Simulation summary

[DFT (PBE)] BaO (P4/nmm) (remark: without LO-TO splitting): highest optical phonon frequency at Γ = 289 1/cm [experiment: BaO (Fm-3m): highest zone-centre phonon = 146 cm⁻¹ (infrared TO mode)]
[DFT (PBEsol)] ZnCd₂Se₃ (I4̄m2) (remark: without LO-TO splitting): highest optical phonon frequency at Γ = 205 1/cm
[DFT (PBEsol)] TaZr (P3̄m1) (remark: without LO-TO splitting): highest optical phonon frequency at Γ = 190 1/cm
[MACE-MPA-0 (machine-learned potential)] Sn2Ge5Si5 (Pm) (remark: without LO-TO splitting): highest optical phonon frequency at Γ = 379 1/cm
[MACE-MPA-0 (machine-learned potential)] Pb2SnTiO6 (P4/mmm) (remark: without LO-TO splitting): highest optical phonon frequency at Γ = 725 1/cm
[DFT (PBEsol)] CdHg3Se4 (P-43m), -1.5% biaxial strain in the (001) plane (remark: without LO-TO splitting): highest optical phonon frequency at Γ = 183 1/cm
[DFT (PBE)] TiHfPb₂O₆ (P4mm), started as Cm (remark: without LO-TO splitting): highest optical phonon frequency at Γ = 747 1/cm
[DFT (PBEsol)] Cd₅MgSe₆ (P3m1) (remark: without LO-TO splitting): highest optical phonon frequency at Γ = 292 1/cm
[MACE-MPA-0 (machine-learned potential)] Co₃TiO₆ (R3) (remark: without LO-TO splitting): highest optical phonon frequency at Γ = 590 1/cm
[SevenNet-0 (machine-learned potential)] gray antimony (Sb), -2% biaxial strain in the (0001) plane (remark: without LO-TO splitting): highest optical phonon frequency at Γ = 144 1/cm [experiment: unstrained Sb (rhombohedral beta-phase (grey arsenic type), R-3m): highest zone-centre phonon = 149.2 cm⁻¹ (Raman spectroscopy)]
[rigid-ion Morse (force field)] ordered Ge₀.₅Si₀.₅O₂ (Cmmm), +3.38% shear strain between [001] and [100] (remark: without LO-TO splitting): highest optical phonon frequency at Γ = 1005 1/cm
[GFN1-xTB (tight binding)] Sn₂Pb₆Se₃Te₅ (Amm2) (remark: without LO-TO splitting): highest optical phonon frequency at Γ = 184 1/cm